HSE06 predicts that Zr$_3$La$_2$O$_9$ in P$\bar{1}$, triclinic has a calculated direct band gap of 5.43 eV. HSE06 gives SnCs$_2$As$_2$ in Ibam, orthorhombic a calculated direct band gap of 1.87 eV. HSE06 gives ordered Sn$_{0.5}$Ge$_{0.5}$F$_3$ in R$\bar{3}$, rhombohedral a calculated direct band gap of 5.61 eV. HSE06 gives H$_2$Si$_2$O$_3$ in P6mm, hexagonal a calculated direct band gap of 8.11 eV. r2SCAN+rVV10 predicts that α-V$_2$Pb$_3$O$_8$ in C2, monoclinic has a calculated direct band gap of 3.13 eV. HSE06 predicts that cubic PdK$_2$Br$_6$ has a calculated direct band gap of 1.33 eV. HSE06 gives β-ZnC$_2$O$_4$ a calculated direct band gap of 5.20 eV. HSE06 predicts that LuCr2Ga in Fm-3m has a calculated direct band gap of 1.71 eV. HSE06 gives ZnRa$_2$F$_6$ in Fm$\bar{3}$m, cubic a calculated direct band gap of 7.29 eV, a calculated density of 7.14 g/cm3 and an energy above the convex hull of competing phases of 63 meV atom⁻¹. HSE06 predicts that HfCuNaSe$_3$ in Cmcm, orthorhombic has a calculated direct band gap of 1.11 eV and a calculated band gap including spin-orbit coupling of 1.01 eV. In experiments on HfCuNaSe3 (P21/m), the band gap is 1.3 eV (powder, diffuse reflectance). HSE06 predicts that Ba$_3$O$_4$ in I4/mmm, tetragonal has a calculated direct band gap of 3.04 eV. HSE06 gives Tl2Sr2O3 in R-3m a calculated direct band gap of 2.77 eV.